PET-OMAD-S (machine-learned potential) gives KLi3H8N4 (I-4) a bulk modulus of 18 GPa. PBE+D3(BJ) predicts that triclinic CsSb₂Se₄ (P-1) (+2% equibiaxial strain in (001)) has a volume of 31.1 Å³ per atom. HSE06@PBE gives wurtzite AlN (P6₃mc) (+0.8% uniaxial strain parallel to [11-20]) a computed smallest direct gap of 5.477 eV. Experiment gives unstrained AlN (P63mc) a band gap of 6.0 eV (direct). WC gives orthorhombic ordered CaZr₀.₅Ti₀.₅O₃ (Amm2) (in the Sr₂ZrTiO₆ lattice) a computed smallest direct gap of 2.322 eV. PBEsol gives monoclinic Cs₃BrI₂ (C2/m) an electron effective mass of 0.28 electron masses. HSE06@PBE predicts that zinc-blende GaN (F-43m) has a computed band gap of 2.74 eV. In experiments on it, the band gap is 3.3 eV (zincblende, direct). Stillinger-Weber (force field) gives ZnHgSeTe (Pmm2) (+1% biaxial strain in the (100) plane) an energy relative to the unstrained cell of 1.290 meV/atom and a mean in-plane stress, positive in tension of 0.742 GPa. PBE gives tetragonal TaW₄GeSi₉ (I4mm) ((001)-plane biaxial strain: +1%, cell clamped out of plane) a mean distance to the nearest neighbour of 2.630 Å, a shortest distance from Ta to its first shell of neighbours of 2.689 Å and a longest distance from Ta to its first shell of neighbours of 2.705 Å. r²SCAN gives fluorite CdF₂ (Fm-3m) (-1.5% uniaxial strain parallel to [110]) a computed smallest direct gap of 4.122 eV. In the lab, unstrained CdF2 (Fm-3m) shows a smallest direct gap of 8.4 eV. PBEsol predicts that tetragonal MoRe₂O₉ (P4/mmm) (-2% equibiaxial strain in (100)) has a volume of 12.9 Å³ per atom. PBE gives monoclinic Zr₂CN (C2/m) a density of 6.858 g/cm³ and a mean distance to the nearest neighbour of 2.324 Å. PBEsol predicts that trigonal InGa₂Sb₂As (P3m1) has a density of states within about 0.2 eV of the Fermi level of 0.074 states/eV per atom. GW (G0W0 from PBE) gives trigonal ordered Ga₀.₇₅Al₀.₂₅As (P3m1) (-1.5% uniaxial strain parallel to [0001]) a computed smallest direct gap of 1.280 eV. Measurements on Ga0.75Al0.25As (alloy, F-43m) find a band gap of 1.81 eV (film, 300 K, direct, reflectivity). PBEsol gives trigonal ordered Sn₀.₁₂₅Ge₀.₂₅Si₀.₆₂₅ (P3m1) a volume of 22.2 Å³ per atom. MACE-MPA-0 (machine-learned potential) gives trigonal ordered Cd₀.₂₅Zn₀.₇₅Se₀.₂₅Te₀.₇₅ (P3m1) a lowest optical phonon at the zone centre (negative if imaginary) of 29.16 cm⁻¹. r²SCAN predicts that a nanosheet of FeCl₂ has a magnetic moment of 1.33 μB per atom.